Simulation summary

PBEsol gives CaCu5-type Co5La [P6/mmm] a N(E) within ~0.2 eV of EF of 1.589 states/eV per atom, a spin polarization P close to the Fermi level of -79.93 % and a maximum spin magnetic moment on a single atom of 1.450 μ_B. As measured, it has an ordered moment of 1.6 μB (for Co, 293 K, time-of-flight neutron powder diffraction). RPBE gives Sn2NiAg5 [Pmm2] (uniaxial strain ε = +1.6% along [001]) a N(E) within ~0.2 eV of EF of 0.390 states/eV per atom, an elastic strain energy of 0.936 meV atom⁻¹ and a uniaxial normal stress (compression negative) of 0.811 GPa. LDA gives CrPtTe4 [P2/m] (at 4 GPa) a N(E) within ~0.2 eV of EF of 0.383 states/eV per atom, a spin polarization P close to the Fermi level of 16.71 % and a maximum spin magnetic moment on a single atom of 2.663 μ_B. PBE predicts that InAg2Mg [Fm-3m] has a N(E) within ~0.2 eV of EF of 0.216 states/eV per atom, a mean carrier speed at the Fermi energy of 13.74 10⁵ m/s, an orientationally averaged unscreened plasma frequency of 7.469 eV and a ρ0λ averaged over transport directions of 12.20 10⁻¹⁶ Ω m².